DFT results

Within r²SCAN, L12 titanium trialuminide is found to have a near-Fermi-level density of states (DOS, window half-width ≈ 0.4 eV) of 0.523 states/eV per atom, a Voigt–Reuss–Hill shear modulus of 77.96 GPa, a VRH Young's modulus of 191.1 GPa, a single-crystal elastic constant C11 of 206.3 GPa, a single-crystal elastic constant C12 of 71.08 GPa and a single-crystal elastic constant C44 of 85.75 GPa. Experiment gives TiAl3 (DO_22, I4/mmm) a Young's modulus of 216 GPa (298 K). Experiment gives TiAl3 (tI8, I4/mmm) a shear modulus of 93 GPa (polycrystal, average of single-crystal constants).

Ge1 La1 Ru1 [No. 129] was studied in LDA, where its near-Fermi-level density of states (DOS, window half-width ≈ 0.4 eV) equals 0.713 states/eV per atom.

Al1 In2 N2 Sb1 [No. 156] was studied in HSE06 (remark: doubtful), where its near-Fermi-level density of states (DOS, window half-width ≈ 0.4 eV) equals 0.119 states/eV per atom.

hexagonal close-packed iridium was studied in revTPSS, where its near-Fermi-level density of states (DOS, window half-width ≈ 0.4 eV) equals 1.230 states/eV per atom.

Within LDA, Zr3NbO8 [P-43m] is found to have a near-Fermi-level density of states (DOS, window half-width ≈ 0.4 eV) of 0.437 states/eV per atom.

Al6 As2 N3 P1 [No. 157] was studied in SG4, where its near-Fermi-level density of states (DOS, window half-width ≈ 0.4 eV) equals 0.102 states/eV per atom.

Au8 Hf1 Sc1 Zn2 [No. 2] (3 GPa) was studied in r²SCAN, where its near-Fermi-level density of states (DOS, window half-width ≈ 0.4 eV) equals 0.321 states/eV per atom.

S1 Se1 Zr4 [No. 12] was studied in HSEsol, where its near-Fermi-level density of states (DOS, window half-width ≈ 0.4 eV) equals 0.380 states/eV per atom and its mixing enthalpy with respect to P63/mmc Zr2S and P63/mmc Zr2Se equals 10.62 meV per atom.

Within r2SCAN+SOC, FeB-type zirconium monosilicide is found to have a near-Fermi-level density of states (DOS, window half-width ≈ 0.4 eV) of 0.290 states/eV per atom.

Al1 Co1 Cu1 Ru1 [No. 139] was studied in LDA, where its near-Fermi-level density of states (DOS, window half-width ≈ 0.4 eV) equals 1.033 states/eV per atom, its spin polarisation in the vicinity of the Fermi level equals -21.46 % and its largest on-site spin moment equals 1.076 Bohr magnetons.

Within vdW-DF, Pt1 Se8 Sn1 Ti2 [No. 10] is found to have a near-Fermi-level density of states (DOS, window half-width ≈ 0.4 eV) of 0.389 states/eV per atom.

θ-manganese mononitride [No. 139] (uniaxially strained by +3% along [110], zero transverse strain) was studied in r2SCAN+rVV10, where its near-Fermi-level density of states (DOS, window half-width ≈ 0.4 eV) equals 0.298 states/eV per atom, its largest on-site spin moment equals 3.479 Bohr magnetons, its strain energy equals 7.435 meV per atom and its uniaxial stress σ (positive in tension) equals 8.357 GPa. In the lab, unstrained MnN (theta-MnN, tetragonally distorted NaCl type, I4/mmm) shows an ordered moment of 3.3 μB (for Mn, 300 K, neutron powder diffraction).

Al2 Co2 Ga1 Ir1 [No. 139] was studied in HSE03, where its near-Fermi-level density of states (DOS, window half-width ≈ 0.4 eV) equals 0.325 states/eV per atom, its spin polarisation in the vicinity of the Fermi level equals -21.42 % and its largest on-site spin moment equals 1.073 Bohr magnetons.

Bi1 Cr1 Cu1 O6 Sc1 [No. 8] was studied in PBEsol+SOC, where its near-Fermi-level density of states (DOS, window half-width ≈ 0.4 eV) equals 0.416 states/eV per atom, its largest on-site spin moment equals 1.955 Bohr magnetons and its maximum on-site orbital magnetic moment (absolute value) equals 0.030 Bohr magnetons.

C2 Mo1 Si1 Ti2 [No. 156] was studied in r2SCAN+SOC, where its near-Fermi-level density of states (DOS, window half-width ≈ 0.4 eV) equals 0.396 states/eV per atom.

hexagonal zirconium(II) oxide was studied in LDA, where its near-Fermi-level density of states (DOS, window half-width ≈ 0.4 eV) equals 0.120 states/eV per atom.